Computed values

At the DFT-HSE06 level, calcium chlorite (Ca(ClO2)2) (C2/m) shows a calculated band gap of 4.2 eV.
At the DFT-r2SCAN level, spodumene (LiAlSi2O6) shows an average volume per atom of 10 Å³ per atom. As measured, it has a volume of 9.76 Å³/atom (298 K, diffraction).
At the r²SCAN+rVV10 level, YZnSbTe (R3m) shows a density of 5.65 g/cm3, an energy relative to competing phases of 66 meV atom⁻¹ and a cohesive energy per atom of 3.75 eV/atom.
According to DFT-PBEsol, RuCuBe2 (P4/mmm) has a formation energy of -0.2 eV/atom.
According to r²SCAN+rVV10, spinel Lu2CdSe4 has a wavenumber of the lowest optical phonon at the Γ point of 43 cm^-1 and a highest phonon frequency of 223 cm^-1.
At the r²SCAN, for the best-conducting or the mean polarisation level, half-Heusler MgPtSb (F-43m) shows an energy of the first plasmon for the polarisation of highest conductivity or averaged over polarisations of 2.15 eV.
According to DFT-r2SCAN, BaLa2PdO5 (P4/mbm) has a formation energy of -2.9 eV/atom.
At the DFT-r2SCAN level, Rb4K6Tl5Cl15 (P4/mmm) shows an ion-clamped dielectric constant of 3.22.
At the DFT-r2SCAN level, AlB2-type lutetium diboride shows a density of 9.72 g/cm3, an energy relative to competing phases of -158 meV atom⁻¹, a cohesive energy per atom of 6.30 eV/atom and a Fermi-level density of states of 0.26 per eV per atom. Experimentally, it has a density of 9.76 g/cm³ (AlB2 type, calculated from lattice constants).
According to r²SCAN+D4, Ga2SeS (Pnma) has a formation energy of -0.7 eV/atom.
According to r²SCAN+rVV10, magnesium boronitride (Mg3BN3) (P4/mmm) has a static dielectric constant of 13.
According to DFT-r2SCAN, KSr3TaO6 (R-3c) has an ion-clamped dielectric constant of 3.64, a wavenumber of the lowest optical phonon at the Γ point of 71 cm^-1 and a highest Γ-point phonon frequency including LO–TO splitting of 693 cm^-1.